Calculated properties

* Nb3MnFe2 (P4/mmm): optB88-vdW (remark: doubtful) magnetic moment per atom 0.3 μB/atom
* GaAlSTeSe (P1), P1 ordering, 36% unlike pairs: r²SCAN average volume per atom 27 Å³ per atom
* Al2W5 (R-3m): PET-MAD-S 1.6 (machine-learned potential) Hill shear modulus 89.04 GPa, Young's modulus (Voigt–Reuss–Hill average) 232.7 GPa, C11 376.6 GPa, C12 158.2 GPa, C13 87.61 GPa, C33 388.5 GPa
* 1T-platinum(IV) sulfide, +2% (10-10) biaxial strain: r²SCAN+D3(BJ) average volume per atom 19 Å³ per atom [lab value: unstrained PtS2 (P-3m1): volume 18.26 Å³/atom (diffraction)]